Computed values

* BaAg3In (space group I4mm): r²SCAN unit cell dimension a 5.071 Å, lattice parameter c 10.18 Å, mass per unit volume 7.301 g/cm3, average nearest-neighbor distance ⟨d_NN⟩ 2.931 Å, smallest interatomic separation 2.757 Å
* Cu6InO8 (space group No. 139), S_O, site fraction 1/16: r²SCAN unit cell dimension a 6.544 Å, lattice parameter c 9.257 Å, ⟨d_NN⟩ (dopant site, 3-fold coordination) 2.119 Å, ΔV/V (per-atom volumes) 4.148 %
* AgAl (space group Fmm2), Cu substituting for Ag (site 2 of 4), 1 in 12: r²SCAN unit cell dimension a 5.609 Å, b-axis length 5.620 Å, lattice parameter c 24.68 Å, ⟨d_NN⟩ (dopant site, 12-fold coordination) 2.804 Å, ΔV/V (per-atom volumes) -1.570 %
* RuPSe (space group P21/c), Te substituting for P, 12.5% Te: r²SCAN unit cell dimension a 6.009 Å, b-axis length 5.987 Å, lattice parameter c 6.073 Å, ⟨d_NN⟩ (dopant site, 4-fold coordination) 2.542 Å, ΔV/V (per-atom volumes) 3.459 %
* RuNiAl2 (space group P4/mmm): r²SCAN unit cell dimension a 4.075 Å, lattice parameter c 3.009 Å, mass per unit volume 7.101 g/cm3, average nearest-neighbor distance ⟨d_NN⟩ 2.533 Å, average distance from Ni to its 8 nearest neighbors 2.533 Å
* Zr2N2Se (space group No. 194): r²SCAN unit cell dimension a 3.654 Å, lattice parameter c 13.24 Å; vs expt.: a = 3.64, c = 13.164 Å
* CaRuZn (space group No. 12): r²SCAN unit cell dimension a 9.247 Å, b-axis length 5.453 Å, lattice parameter c 5.145 Å
* KSbO3 (space group Fd-3m): r²SCAN unit cell dimension a 10.49 Å
* MgPb6S7 (space group C2/m): HSE06 unit cell dimension a 13.19 Å, b-axis length 5.915 Å, lattice parameter c 9.290 Å, mass per unit volume 6.911 g/cm3, average nearest-neighbor distance ⟨d_NN⟩ 2.768 Å, interaxial angle β in the conventional cell 98.47 °
* Ta2W3S8Se2 (space group No. 1), Sb_Ta (site 2 of 2), site fraction 1/4: r2SCAN+D3(BJ) unit cell dimension a 3.298 Å, b-axis length 6.495 Å, lattice parameter c 14.45 Å, ⟨d_NN⟩ (dopant site, 6-fold coordination) 2.613 Å, ΔV/V (per-atom volumes) 2.701 %
* In3GaAl3N7 (space group No. 8), Cd_In (site 1 of 3), site fraction 1/6: r²SCAN unit cell dimension a 14.54 Å, b-axis length 3.245 Å, lattice parameter c 8.062 Å, ⟨d_NN⟩ (dopant site, 4-fold coordination) 2.214 Å, ΔV/V (per-atom volumes) 0.218 %
* NbS (space group No. 156), Sn_Nb, site fraction 1/18: r²SCAN unit cell dimension a 3.320 Å, lattice parameter c 3.356 Å, ⟨d_NN⟩ (dopant site, 6-fold coordination) 2.666 Å, ΔV/V (per-atom volumes) 2.483 %
* Ba4Mg3 (space group No. 139), Sr_Ba (4-fold site), site fraction 1/20: r²SCAN unit cell dimension a 4.254 Å, lattice parameter c 35.25 Å, ⟨d_NN⟩ (dopant site, 4-fold coordination) 3.631 Å, ΔV/V (per-atom volumes) -0.761 %
* Zr2IrNi3Si4 (space group P-4m2): r²SCAN unit cell dimension a 3.845 Å, lattice parameter c 9.434 Å
* ε-InSe, Sc_In (site 1 of 2), site fraction 1/16: r2SCAN+D3(BJ) unit cell dimension a 4.037 Å, lattice parameter c 16.75 Å, ⟨d_NN⟩ (dopant site, 4-fold coordination) 2.661 Å, ΔV/V (per-atom volumes) -0.073 %
* alpha-La2W2O9, Y_W (6-fold site), site fraction 1/4: HSE06 unit cell dimension a 6.841 Å, b-axis length 7.550 Å, lattice parameter c 7.445 Å, ⟨d_NN⟩ (dopant site, 6-fold coordination) 2.250 Å, ΔV/V (per-atom volumes) 0.657 %